DFT results

Task: estimate the DFT (PBE) result for the rock-salt TaC (110) surface (slab thickness = 7.9 Å).
Answer: near-Fermi-level density of states (DOS, window half-width ≈ 0.2 eV) 0.439 states/eV per atom

Task: estimate the RPBE result for the TaP (112̄0) surface [No. 187] (slab thickness = 6.6 Å).
Answer: work function Φ 4.02 eV

Task: estimate the DFT (PBEsol) result for Al₂Mg₃O₆ [No. 160].
Answer: a-axis length 3.148 Å and unit-cell parameter c 40.42 Å

Task: estimate the DFT (PBE) result for a neutral F interstitial in SnGe2Si7 [Cm] (30-atom cell).
Answer: calculated gap between the highest occupied and lowest unoccupied levels 0.000 eV

Q: What does DFT (PBEsol) give for boron at the silicon position in orthorhombic tridymite (SiO₂) [No. 20] (substitution level 1/12)?
A: The substitutional energy is 4.11 eV.

Q: What does DFT (PBEsol) give for sulfur at the nitrogen position (site 3 of 4) in alpha-Ge₃N₄ (substitution level 1/16)?
A: The total magnetic moment per cell is 0.944 μ_B and the max. atomic spin moment ms is 0.234 μ_B.

Task: estimate the PET-MAD-S 1.6 (machine-learned potential) result for Y₂ClF [No. 160].
Answer: atomic volume 23.8 A^3/atom

Task: estimate the PET-OMAD-S+D3(BJ) (machine-learned potential) result for GaAl₃In₄S₃Se₅ [No. 6].
Answer: Hill-averaged shear modulus GH 17.56 GPa, polycrystalline Young's modulus (Hill) 45.32 GPa, Γ-point frequency of the computational cell's topmost phonon branch 400.0 cm⁻¹, energy of mixing ΔE_mix (reference states: In₄Ga₄S₃Se₅ and In₄Al₄S₃Se₅, both in space group Pm) -11.91 meV/atom and Poisson's ratio νH in the Hill approximation 0.290

Q: What does DFT (PBE) give for Ga₂InAs₃ [No. 36]?
A: The formation energy is -0.29 eV/atom.

Q: What does DFT (r2SCAN) give for the (101) surface of CuAl2-type Ta2Ni [I4/mcm] (9.6 Å film) (remark: doubtful: it includes the strain energy of another functional's geometry)?
A: The specific surface energy is 2.96 J/m2.

Q: What does DFT (PBE) give for Ni₂GeSi [No. 26]?
A: The a-axis length is 3.450 Å, the lattice constant b is 5.733 Å, the unit-cell parameter c is 5.249 Å, the crystallographic density Dx is 6.978 g cm⁻³, the ⟨dNN⟩ is 2.317 Å and the min. internuclear distance is 2.289 Å.

Task: estimate the DFT (PBEsol) result for the (100) surface of LaCu2Ge2 [I4/mmm] (8.4 Å film).
Answer: near-Fermi-level density of states (DOS, window half-width ≈ 0.2 eV) 0.507 states/eV per atom

Q: What does PBE+D3(BJ) give for a 2D sheet of WNbTe₄ [No. 8] (1L)?
A: The formation energy is -0.11 eV/atom.

Q: What does SevenNet-0+D3(BJ) (machine-learned potential) give for AlGa3B2P6 [Pm]?
A: The atomic volume is 16.8 A^3/atom.

Q: What does DFT-LDA give for CoSe [No. 129]?
A: The calculated VBM–CBM gap is 0.00 eV.

Q: What does SevenNet-l3i5+D3(BJ) (machine-learned potential) give for H16AsP3F4 [Cm]?
A: The formation energy is -0.42 eV/atom.

Q: What does DFT (PBE) give for a neutral O vacancy in ZrGeO4 [I41/a] (24-atom cell, from the pure elements) (remark: doubtful: it includes the strain energy of another functional's geometry)?
A: The formation energy E_f is 3.56 eV.

Q: What does HSEsol give for Ge3SSeTe [Cm]?
A: The calculated VBM–CBM gap is 0.26 eV.

Task: estimate the DFT (PBEsol) result for RhSn [P213] (remark: doubtful).
Answer: near-Fermi-level density of states (DOS, window half-width ≈ 0.2 eV) 0.238 states/eV per atom

Task: estimate the TPSS result for a neutral vacancy on the selenium sublattice (site 1 of 3) in W₂SSe₃ [No. 156] (24-atom host supercell, chemical potentials taken from the elemental phases) (remark: doubtful: it includes the strain energy of another functional's geometry).
Answer: formation energy E_f 2.84 eV

Q: What does DFT (PBEsol) give for Ti₂MgP₂O₁₀ [No. 14]?
A: The a-axis length is 7.358 Å, the lattice constant b is 7.424 Å and the unit-cell parameter c is 7.306 Å.
In experiments on it, a = 7.367, b = 7.385, c = 7.373 Å (powder X-ray diffraction, on the paper's own axes).

Q: What does DFT-LDA give for the BeK₄PAs (112̄0) surface [No. 160] (slab thickness = 8.5 Å)?
A: The electron affinity χ is 2.25 eV.

Task: estimate the PW91 result for SnZrSiGeO₈ [No. 47] (remark: doubtful: it includes the strain energy of another functional's geometry).
Answer: energy of mixing ΔE_mix (reference states: Sn₂SiGeO₈ and Zr₂SiGeO₈, both in space group Pmmm) 0.553 meV/atom

Task: estimate the DFT (r2SCAN) result for neutral germanium on the silicon site (next to 1 Ge, 4 Si and 5 W) in W₂GeSi₃ [No. 10] (24-atom supercell).
Answer: near-Fermi-level density of states (DOS, window half-width ≈ 0.4 eV) 0.129 states/eV per atom